Relaxed structures from a DFT study of interstitial Mo in BN (F-43m)

They can include metastable forms and reference structures, such as a clean host or a free molecule. Learned potentials proposed many of the starting structures, and made any amorphous part.

A periodic cell (B64MoN64, charge +3, net moment 1 μB), relaxed in r2SCAN with forces of up to 0.37 eV/Å left:
129
Lattice="-7.2194 0 7.2194 0 7.2194 7.2194 -7.2194 7.2194 0" pbc="T T T"
B -3.577 1.795 1.803
B -9.005 7.228 1.8
B -5.332 3.611 1.866
B -7.18 5.473 1.866
N -2.682 2.7 2.698
N -4.461 4.508 2.728
N -6.294 6.345 2.732
N -8.102 8.116 2.699
B -5.375 1.788 3.617
B -7.178 3.593 3.638
B -3.582 3.607 3.591
B -9.008 5.417 3.635
B -5.384 5.415 3.617
B -10.807 7.214 3.608
B -7.198 7.216 3.604
B -9.004 9.018 3.589
N -4.47 2.701 4.517
N -6.287 4.505 4.509
N -2.716 4.527 4.451
N -8.1 6.307 4.509
N -4.489 6.316 4.501
N -9.896 8.118 4.513
N -6.294 8.087 4.474
N -8.095 9.932 4.497
B -1.795 3.693 5.263
B -7.179 8.956 5.348
B -7.187 1.799 5.415
B -8.997 3.602 5.421
B -5.402 3.599 5.405
B -10.803 5.408 5.41
B -7.196 5.401 5.416
B -3.597 5.432 5.387
B -12.599 7.22 5.401
B -9.007 7.184 5.402
B -5.384 7.203 5.404
B -10.835 8.973 5.375
N -6.135 9.724 6.133
N -8.246 11.972 6.056
N -6.289 2.701 6.311
N -8.096 4.504 6.312
N -4.5 4.517 6.299
N -9.904 6.303 6.311
N -6.286 6.305 6.311
N -2.716 6.364 6.29
N -11.694 8.122 6.312
N -8.088 8.085 6.312
N -4.462 8.09 6.31
N -9.863 9.975 6.336
B -1.795 5.553 7.12
Mo -7.103 10.925 7.128
B -8.996 1.804 7.216
B -10.796 3.599 7.219
B -7.197 3.603 7.216
B -3.727 3.619 7.201
B -8.997 5.397 7.216
B -5.401 5.413 7.221
B -12.546 5.477 7.235
B -14.406 7.236 7.208
B -10.808 7.194 7.212
B -7.176 7.177 7.225
B -3.582 7.227 7.211
B -12.623 9.014 7.209
B -5.334 8.952 7.203
B -9 8.786 7.255
B -9.06 10.599 7.435
N -8.095 2.702 8.114
N -9.901 4.504 8.117
N -6.289 4.506 8.115
N -11.678 6.34 8.12
N -8.092 6.302 8.12
N -4.471 6.3 8.116
N -13.509 8.119 8.113
N -9.926 8.067 8.128
N -6.283 8.101 8.118
N -2.682 8.118 8.115
N -11.715 9.921 8.115
N -4.493 9.921 8.113
N -9.864 11.7 8.066
N -8.094 13.537 8.101
N -8.208 9.742 8.283
N -6.126 11.909 8.319
B -8.995 3.602 9.014
B -10.788 5.41 9.023
B -7.187 5.403 9.02
B -12.607 7.23 9.024
B -8.989 7.179 9.04
B -5.376 7.203 9.031
B -14.418 9.022 9.015
B -10.818 9.008 9.03
B -12.624 10.828 9.025
B -7.157 8.934 9.102
B -10.84 12.666 9.069
B -9.011 10.79 9.243
N -8.093 4.51 9.915
N -9.9 6.314 9.916
N -6.279 6.309 9.918
N -11.705 8.12 9.915
N -8.086 8.091 9.945
N -4.48 8.113 9.924
N -13.509 9.921 9.916
N -6.285 9.917 9.932
N -11.696 11.724 9.916
N -8.089 11.723 9.948
N -9.897 13.524 9.92
N -9.926 9.909 9.967
B -8.996 5.431 10.789
B -10.803 7.217 10.821
B -7.18 7.222 10.817
B -12.607 9.013 10.809
B -14.406 10.829 10.803
B -10.809 10.825 10.845
B -12.6 12.637 10.82
B -8.989 8.998 10.858
N -8.091 6.367 11.668
N -9.901 8.12 11.721
N -6.279 8.119 11.726
N -11.681 9.915 11.697
N -8.092 9.916 11.733
N -13.503 11.727 11.711
N -9.905 11.724 11.733
N -11.701 13.53 11.726
B -7.19 5.51 12.525
B -8.997 7.248 12.605
B -10.789 9.015 12.628
B -12.549 10.8 12.562
N -8.094 8.121 13.525
N -9.902 9.919 13.531
N -11.715 11.716 13.539
N -13.506 13.543 13.528

A periodic cell (B64MoN64, charge +2, net moment 2 μB), relaxed in r2SCAN with forces of up to 0.32 eV/Å left:
129
Lattice="-7.2194 0 7.2194 0 7.2194 7.2194 -7.2194 7.2194 0" pbc="T T T"
B -1.778 1.753 0.087
B -3.618 1.8 1.824
B -5.398 3.63 1.789
B -1.815 3.615 1.799
B -7.184 5.455 1.768
B -9.007 7.218 1.816
N -2.712 2.712 2.699
N -4.503 4.528 2.692
N -6.297 6.342 2.69
N -8.114 8.133 2.699
B -7.102 3.703 3.518
B -8.987 5.5 3.54
B -3.612 0.016 3.605
B -5.402 1.82 3.6
B -1.803 1.817 3.601
B -3.608 3.622 3.6
B -5.399 5.432 3.592
B -1.815 5.424 3.608
B -7.202 7.25 3.591
B -3.653 7.18 3.646
N -4.511 2.72 4.501
N -2.712 4.521 4.508
N -6.284 4.552 4.487
N -4.548 6.295 4.519
N -8.102 6.352 4.487
N -9.927 8.133 4.499
N -6.313 8.14 4.503
N -8.124 9.94 4.5
B -8.716 3.914 5.214
B -5.412 0.013 5.412
B -7.166 1.802 5.42
B -3.608 1.817 5.404
B -5.403 3.622 5.402
B -1.803 3.621 5.405
B -3.619 5.398 5.422
B -10.837 5.465 5.422
B -7.183 5.469 5.39
B -9.022 7.244 5.4
B -5.469 7.187 5.412
B -7.221 9.04 5.401
B -1.78 7.135 5.469
B -3.562 8.55 5.892
N -6.314 2.72 6.306
N -4.522 4.513 6.315
N -8.093 4.552 6.316
N -9.926 6.337 6.306
N -6.344 6.315 6.313
N -11.73 8.135 6.304
N -8.124 8.136 6.304
N -9.928 9.94 6.306
N -6.315 9.937 6.3
N -8.114 11.741 6.307
N -2.704 6.263 6.369
N -4.672 8.007 6.435
B -5.412 1.811 7.209
B -7.222 3.605 7.214
B -3.612 3.617 7.206
B -12.619 5.427 7.205
B -9.047 5.43 7.216
B -5.436 5.408 7.212
B -14.416 7.226 7.215
B -10.83 7.235 7.207
B -7.247 7.226 7.214
B -9.023 9.04 7.196
B -7.202 10.851 7.193
B -9.007 12.625 7.225
B -3.612 7.128 7.313
B -5.469 9.03 7.254
B -3.653 10.796 7.262
N -8.124 2.71 8.117
N -9.933 4.506 8.103
N -6.347 4.519 8.1
N -11.72 6.331 8.107
N -8.148 6.325 8.114
N -4.54 6.3 8.139
N -13.527 8.135 8.111
N -9.926 8.134 8.104
N -6.344 8.126 8.124
N -11.741 9.94 8.106
N -4.548 9.92 8.145
N -8.103 9.951 8.087
N -9.925 11.753 8.103
N -6.297 11.75 8.098
N -8.105 13.55 8.109
N -2.704 8.071 8.176
B -8.987 10.9 8.941
B -7.224 1.814 9.011
B -5.465 3.619 8.976
B -10.828 5.426 9.015
B -7.249 5.424 9.017
B -3.612 5.447 8.994
B -12.62 7.236 9.013
B -9.046 7.224 9.01
B -5.437 7.229 9.033
B -10.838 9.02 8.977
B -7.181 9.052 8.972
N -9.895 9.982 9.779
N -11.799 11.822 9.836
N -8.142 4.526 9.915
N -9.934 6.337 9.934
N -6.348 6.34 9.92
N -11.715 8.147 9.935
N -8.091 8.123 9.884
N -4.523 8.123 9.926
N -13.571 9.943 9.886
N -6.282 9.953 9.887
N -8.089 11.78 9.878
N -9.925 13.557 9.904
B -8.716 9.223 10.527
B -11.022 10.995 10.665
B -7.242 3.629 10.813
B -5.465 5.466 10.822
B -7.222 7.227 10.837
B -12.675 9.052 10.787
N -7.931 10.028 11.631
N -11.906 10.083 11.58
N -8.124 6.324 11.73
N -6.314 8.134 11.719
N -13.571 11.775 11.716
N -9.895 11.878 11.675
N -11.742 13.553 11.719
Mo -9.982 9.806 11.852
N -10.068 7.876 11.961
B -7.225 5.431 12.627
B -12.677 10.875 12.61
N -8.115 8.13 13.529
N -11.713 11.724 13.51
N -13.526 13.547 13.524
N -10.065 9.699 13.785

A periodic cell (B64MoN64, charge +1, net moment 1 μB), relaxed in r2SCAN with forces of up to 0.61 eV/Å left:
129
Lattice="-7.2194 0 7.2194 0 7.2194 7.2194 -7.2194 7.2194 0" pbc="T T T"
B -3.608 3.59 0.021
B -5.429 5.41 0.021
B -5.414 3.605 1.831
B -3.611 5.408 1.829
N -8.029 8.208 2.522
N -2.721 2.746 2.671
N -4.514 4.507 2.727
N -6.273 6.301 2.674
B -1.645 2.1 3.357
B -6.929 7.374 3.355
B -3.614 3.613 3.629
B -5.406 5.406 3.631
N -4.501 2.684 4.513
N -6.335 4.518 4.513
N -2.706 4.523 4.508
N -4.497 6.314 4.509
N -6.152 8.182 4.485
N -8.066 10.09 4.464
N -10.19 7.843 4.649
Mo -8.231 8.009 4.572
N -8.394 6.049 4.65
B -9.5 6.737 5.345
B -5.412 3.606 5.41
B -1.808 3.644 5.407
B -7.284 5.37 5.44
B -3.602 5.415 5.412
B -5.37 7.207 5.414
B -10.867 8.954 5.439
B -7.035 9.166 5.573
N -6.311 2.708 6.303
N -8.136 4.475 6.348
N -4.506 4.511 6.299
N -6.335 6.332 6.287
N -2.7 6.317 6.313
N -11.764 8.101 6.347
N -4.498 8.12 6.326
N -9.902 9.9 6.284
N -8.116 11.736 6.322
N -6.234 10.002 6.38
N -10.049 6.189 6.471
N -7.979 8.252 6.49
B -7.214 0.001 7.212
B -9.017 1.803 7.212
B -5.405 1.806 7.202
B -7.213 3.614 7.202
B -3.597 3.602 7.195
B -5.415 5.418 7.196
B -1.803 5.412 7.216
B -3.603 7.213 7.219
B -8.996 9.049 7.249
B -9.031 5.372 7.266
B -10.866 7.206 7.266
B -7.187 7.237 7.251
B -5.372 9.019 7.267
B -7.218 10.861 7.263
N -8.103 2.732 8.086
N -9.931 4.496 8.145
N -6.307 4.523 8.095
N -11.742 6.307 8.146
N -8.12 6.321 8.113
N -4.511 6.314 8.104
N -13.506 8.134 8.086
N -9.916 8.117 8.112
N -2.702 8.119 8.12
N -11.713 9.929 8.094
N -4.497 9.92 8.149
N -9.921 11.725 8.104
N -6.318 11.74 8.149
N -8.118 13.535 8.118
N -6.281 8.122 8.152
N -8.113 9.954 8.151
B -7.149 1.87 8.921
B -9.008 3.646 8.989
B -5.386 3.631 8.988
B -7.209 5.432 9.001
B -3.61 5.406 8.998
B -12.592 7.231 8.99
B -9.017 7.221 9.019
B -5.406 7.215 9.026
B -1.805 7.213 8.986
B -10.805 9.029 9.001
B -7.209 9.028 9.041
B -3.607 9.005 9.031
B -9.021 10.83 9.025
B -7.233 12.63 9.03
N -8.103 4.539 9.899
N -9.92 6.318 9.924
N -6.316 6.314 9.913
N -11.7 8.135 9.902
N -8.117 8.12 9.924
N -4.515 8.106 9.925
N -9.922 9.92 9.913
N -6.313 9.924 9.941
N -13.495 9.961 9.889
N -11.727 11.728 9.902
N -8.13 11.722 9.925
N -9.933 13.523 9.909
B -7.157 3.68 10.794
B -9.015 5.425 10.822
B -5.433 5.395 10.812
B -3.698 7.146 10.808
B -10.813 7.222 10.824
B -7.216 7.216 10.824
B -9.021 9.021 10.825
B -5.412 9.012 10.835
B -12.558 9.082 10.796
B -10.84 10.803 10.812
B -7.225 10.825 10.834
B -9.091 12.539 10.809
N -8.117 6.315 11.728
N -9.922 8.121 11.729
N -6.316 8.111 11.731
N -11.715 9.937 11.725
N -8.126 9.921 11.731
N -13.519 11.741 11.724
N -9.994 11.653 11.723
N -11.803 13.462 11.722
B -7.218 5.415 12.634
B -9.019 7.218 12.632
B -10.821 9.019 12.636
B -7.216 9.021 12.63
B -12.609 10.848 12.636
B -9.041 10.801 12.641
B -10.925 12.532 12.64
B -12.656 14.414 12.64
N -8.117 8.119 13.534
N -9.932 9.911 13.545
N -13.545 13.524 13.544
N -11.756 11.7 13.563

A periodic cell (B64MoN64, charge +4), relaxed in r2SCAN with forces of up to 0.68 eV/Å left:
129
Lattice="-7.2194 0 7.2194 0 7.2194 7.2194 -7.2194 7.2194 0" pbc="T T T"
B -1.787 0.017 1.8
B -3.575 1.793 1.807
B -5.321 3.597 1.882
B -7.204 5.501 1.878
N -2.685 2.701 2.696
N -4.466 4.511 2.727
N -6.293 6.348 2.733
N -8.103 8.117 2.698
B -5.376 1.785 3.62
B -1.787 1.798 3.581
B -7.182 3.596 3.644
B -3.579 3.602 3.595
B -9.012 5.423 3.637
B -5.388 5.416 3.623
B -10.809 7.216 3.604
B -7.202 7.217 3.604
N -4.469 2.701 4.516
N -6.288 4.503 4.511
N -2.703 4.52 4.465
N -8.102 6.309 4.506
N -4.486 6.313 4.505
N -9.897 8.118 4.508
N -6.293 8.087 4.472
N -8.097 9.926 4.485
B -1.776 3.675 5.264
B -7.207 8.945 5.32
B -3.623 1.745 5.362
B -7.188 1.802 5.416
B -8.999 3.605 5.421
B -5.401 3.598 5.407
B -10.801 5.416 5.403
B -7.198 5.401 5.416
B -3.59 5.425 5.392
B -12.597 7.227 5.396
B -9.01 7.18 5.395
B -5.388 7.197 5.403
N -6.172 9.739 6.113
N -8.18 11.925 6.096
N -6.288 2.703 6.311
N -8.097 4.505 6.311
N -4.493 4.514 6.303
N -9.906 6.304 6.307
N -6.288 6.304 6.312
N -2.702 6.35 6.296
N -11.691 8.124 6.31
N -8.091 8.084 6.303
N -4.47 8.093 6.307
N -9.842 9.966 6.345
B -1.779 5.551 7.142
B -7.185 0.026 7.205
B -8.997 1.807 7.215
B -10.797 3.604 7.213
B -7.198 3.604 7.215
B -3.726 3.615 7.206
B -8.999 5.397 7.213
B -5.401 5.411 7.22
B -12.541 5.5 7.203
B -10.809 7.193 7.208
B -7.181 7.173 7.22
B -3.58 7.224 7.216
B -9.025 8.78 7.22
B -5.324 8.939 7.223
B -12.623 9.016 7.208
Mo -7.043 10.859 7.197
B -9.047 10.606 7.428
N -8.098 2.704 8.112
N -9.907 4.504 8.112
N -6.289 4.506 8.114
N -11.685 6.338 8.12
N -8.094 6.302 8.116
N -4.47 6.301 8.115
N -13.509 8.122 8.112
N -9.925 8.068 8.127
N -6.288 8.103 8.118
N -2.686 8.12 8.114
N -11.712 9.921 8.114
N -4.504 9.926 8.111
N -9.843 11.691 8.073
N -8.095 13.546 8.107
N -8.212 9.731 8.287
N -6.153 11.932 8.311
B -8.998 3.603 9.01
B -10.787 5.41 9.021
B -7.189 5.403 9.016
B -12.608 7.236 9.024
B -8.992 7.174 9.04
B -5.377 7.2 9.033
B -14.42 9.025 9.012
B -10.82 9.008 9.03
B -12.624 10.83 9.021
B -3.626 5.458 9.075
B -7.163 8.914 9.12
B -9.035 10.822 9.253
N -8.095 4.51 9.912
N -9.901 6.31 9.919
N -6.28 6.31 9.915
N -11.704 8.12 9.918
N -4.483 8.115 9.92
N -13.509 9.923 9.912
N -6.289 9.917 9.931
N -11.692 11.726 9.912
N -8.09 11.73 9.947
N -9.897 13.529 9.918
N -8.094 8.083 9.953
N -9.926 9.91 9.966
B -7.185 3.612 10.791
B -8.993 5.427 10.795
B -10.801 7.215 10.825
B -7.179 7.215 10.822
B -12.609 9.015 10.804
B -10.811 10.83 10.845
B -12.598 12.642 10.81
B -8.991 8.999 10.862
N -8.089 6.355 11.68
N -9.901 8.119 11.727
N -6.281 8.12 11.726
N -11.688 9.917 11.701
N -8.094 9.919 11.734
N -13.497 11.734 11.701
N -9.907 11.728 11.731
N -11.701 13.535 11.721
B -7.17 5.504 12.529
B -12.544 10.836 12.54
B -8.993 7.242 12.61
B -10.79 9.017 12.629
N -8.095 8.123 13.525
N -9.906 9.922 13.531
N -11.723 11.722 13.533
N -13.5 13.551 13.521

A periodic cell (B64MoN64, charge +1, net moment 1 μB), relaxed in r2SCAN with forces of up to 0.79 eV/Å left:
129
Lattice="-7.2194 0 7.2194 0 7.2194 7.2194 -7.2194 7.2194 0" pbc="T T T"
B -1.814 1.763 0.053
B -1.791 0.017 1.798
B -5.401 3.628 1.789
B -1.814 3.611 1.799
B -7.174 5.465 1.757
N -2.714 2.711 2.7
N -4.504 4.527 2.692
N -6.292 6.348 2.685
N -8.114 8.138 2.695
B -7.113 3.695 3.526
B -8.953 5.535 3.523
B -3.609 0.02 3.599
B -5.409 1.82 3.6
B -1.803 1.817 3.6
B -3.609 3.622 3.6
B -5.401 5.433 3.594
B -1.814 5.423 3.61
B -7.206 7.247 3.593
B -5.463 9.016 3.621
B -3.647 7.191 3.661
N -4.514 2.719 4.501
N -2.714 4.52 4.509
N -6.287 4.551 4.486
N -4.555 6.29 4.521
N -8.094 6.361 4.484
N -9.927 8.133 4.5
N -6.347 8.102 4.515
N -8.126 9.934 4.505
B -8.756 3.905 5.224
B -5.413 0.015 5.407
B -7.187 1.814 5.408
B -3.609 1.818 5.404
B -5.409 3.622 5.402
B -1.803 3.622 5.404
B -3.622 5.405 5.423
B -10.832 5.463 5.403
B -7.191 5.458 5.395
B -9.023 7.24 5.402
B -5.481 7.173 5.43
B -7.233 9.026 5.415
B -5.46 10.818 5.424
B -1.815 7.17 5.459
B -3.675 8.646 5.796
N -6.318 2.72 6.304
N -4.525 4.512 6.317
N -8.098 4.554 6.318
N -9.927 6.332 6.304
N -6.353 6.299 6.327
N -11.729 8.136 6.303
N -8.134 8.126 6.314
N -9.927 9.94 6.306
N -6.347 9.924 6.337
N -8.114 11.745 6.301
N -2.714 6.275 6.362
N -4.682 7.984 6.457
B -7.203 0.019 7.203
B -5.413 1.816 7.207
B -7.226 3.601 7.218
B -3.609 3.623 7.202
B -12.612 5.426 7.196
B -9.048 5.423 7.22
B -5.439 5.399 7.224
B -1.791 5.425 7.205
B -10.828 7.234 7.208
B -7.252 7.215 7.226
B -9.023 9.04 7.201
B -7.206 10.848 7.194
B -3.635 7.146 7.296
B -5.48 9.012 7.269
B -3.646 10.781 7.25
N -8.13 2.708 8.114
N -9.934 4.503 8.106
N -6.339 4.507 8.117
N -11.718 6.333 8.106
N -8.148 6.316 8.123
N -4.543 6.294 8.145
N -13.524 8.141 8.109
N -9.926 8.136 8.108
N -6.353 8.113 8.141
N -11.736 9.941 8.105
N -4.555 9.919 8.149
N -8.095 9.954 8.078
N -9.913 11.77 8.08
N -6.292 11.754 8.091
N -8.102 13.562 8.097
N -2.713 8.078 8.165
B -8.953 10.918 8.905
B -7.219 1.819 9.014
B -5.437 3.606 9.007
B -10.826 5.425 9.017
B -7.243 5.413 9.028
B -3.605 5.46 8.981
B -12.612 7.246 9.016
B -9.047 7.222 9.018
B -5.439 7.218 9.043
B -10.832 9.039 8.978
B -7.19 9.046 8.983
B -3.622 9.018 9.036
N -9.853 10.037 9.725
N -8.137 4.517 9.922
N -9.934 6.333 9.937
N -6.339 6.322 9.932
N -8.097 8.124 9.884
N -4.525 8.123 9.928
N -11.707 8.155 9.941
N -13.551 9.937 9.911
N -6.287 9.953 9.889
N -11.76 11.787 9.871
N -8.069 11.797 9.861
N -9.913 13.578 9.888
B -8.759 9.214 10.54
B -10.676 11.135 10.524
B -7.23 3.618 10.823
B -5.438 5.434 10.836
B -7.226 7.224 10.84
N -7.948 10.032 11.628
N -9.851 11.932 11.62
N -8.131 6.326 11.731
N -6.318 8.135 11.719
N -13.551 11.747 11.723
N -11.736 13.553 11.717
N -11.97 9.851 11.807
Mo -10.026 9.871 11.801
N -10.105 7.901 11.969
B -7.219 5.427 12.623
N -8.124 8.138 13.521
N -11.708 11.717 13.504
N -13.524 13.55 13.518
N -10.102 9.69 13.759

A periodic cell (B64MoN64, charge -2), relaxed in r2SCAN with forces of up to 0.63 eV/Å left:
129
Lattice="-7.2194 0 7.2194 0 7.2194 7.2194 -7.2194 7.2194 0" pbc="T T T"
B -1.767 1.783 0.018
B -3.54 3.58 0.075
B -3.608 1.824 1.786
B -5.415 3.625 1.796
B -7.196 5.412 1.802
B -9.003 7.212 1.808
N -2.703 2.706 2.702
N -4.508 4.517 2.702
N -6.303 6.314 2.704
N -8.106 8.118 2.705
B -3.601 0.057 3.575
B -7.209 3.609 3.611
B -3.611 3.615 3.598
B -0.069 3.584 3.608
B -8.997 5.403 3.622
B -5.406 5.419 3.599
B -7.199 7.216 3.602
B -9.034 9.012 3.61
N -4.514 2.71 4.504
N -6.309 4.513 4.512
N -2.719 4.514 4.505
N -8.107 6.319 4.51
N -4.506 6.32 4.51
N -9.925 8.127 4.502
N -6.313 8.113 4.505
N -8.174 9.885 4.504
B -7.202 1.797 5.419
B -5.41 3.608 5.416
B -1.839 3.605 5.422
B -7.209 5.415 5.417
B -3.608 5.422 5.414
B -0.107 5.441 5.399
B -9.013 7.233 5.411
B -5.409 7.228 5.41
B -10.838 9.013 5.415
B -7.248 8.989 5.407
B -8.939 3.559 5.47
B -3.577 8.964 5.452
B -10.568 5.319 5.736
B -6.051 11.076 5.75
N -6.302 2.704 6.321
N -8.079 4.503 6.343
N -4.514 4.52 6.315
N -6.318 6.327 6.306
N -2.712 6.327 6.319
N -11.734 8.114 6.306
N -8.137 8.114 6.308
N -4.506 8.115 6.326
N -9.95 9.923 6.316
N -8.223 11.744 6.346
N -9.843 6.381 6.359
N -6.426 9.82 6.361
B -5.676 12.228 6.857
B -7.202 3.607 7.23
B -3.616 3.613 7.228
B -5.419 5.435 7.208
B -1.83 5.414 7.233
B -14.396 7.195 7.211
B -7.228 7.233 7.207
B -3.61 7.238 7.208
B -12.622 9.012 7.224
B -9.039 9.03 7.223
B -5.423 9.039 7.2
B -7.26 10.833 7.244
B -8.98 5.416 7.266
B -10.845 7.214 7.264
N -8.09 2.696 8.137
N -6.344 4.527 8.091
N -8.121 6.335 8.12
N -4.511 6.373 8.07
N -13.512 8.112 8.121
N -9.915 8.146 8.119
N -2.689 8.118 8.124
N -6.332 8.152 8.095
N -11.73 9.941 8.129
N -8.16 9.927 8.133
N -4.507 9.927 8.117
N -9.937 11.742 8.124
N -8.109 13.531 8.12
N -9.857 4.502 8.179
N -11.643 6.391 8.195
N -6.351 11.697 8.158
B -9 3.613 9.044
B -5.432 3.671 9.006
B -10.827 5.45 9.011
B -7.25 5.426 9.005
B -3.609 5.451 8.978
B -12.575 7.195 9.002
B -9.035 7.233 9.024
B -5.431 7.291 8.961
B -14.4 9.019 9.034
B -10.828 9.015 9.021
B -7.232 9.046 9.015
B -9.022 10.839 9.022
N -11.855 11.947 9.705
N -6.43 6.413 9.84
N -8.132 4.513 9.916
N -9.906 6.322 9.939
N -11.719 8.115 9.922
N -8.124 8.136 9.916
N -4.508 8.179 9.871
N -13.512 9.943 9.944
N -9.863 9.891 9.889
N -6.318 9.936 9.92
N -8.114 11.733 9.93
N -9.914 13.537 9.927
B -5.346 5.765 10.496
B -9.03 5.425 10.823
B -10.81 7.22 10.828
B -7.256 7.253 10.82
B -12.582 8.999 10.838
B -8.982 8.989 10.837
B -5.421 9.039 10.812
B -10.593 10.505 10.966
N -11.839 13.762 11.523
N -8.162 6.346 11.714
N -9.88 8.085 11.749
N -6.344 8.155 11.717
N -11.57 9.69 11.688
N -8.082 9.904 11.745
N -13.873 11.655 11.796
Mo -11.836 11.712 11.752
N -9.752 11.66 11.809
B -9.013 7.214 12.636
B -5.437 7.236 12.583
N -8.095 8.107 13.545
N -13.559 13.532 13.472
N -9.87 9.887 13.573
N -11.45 11.804 13.781
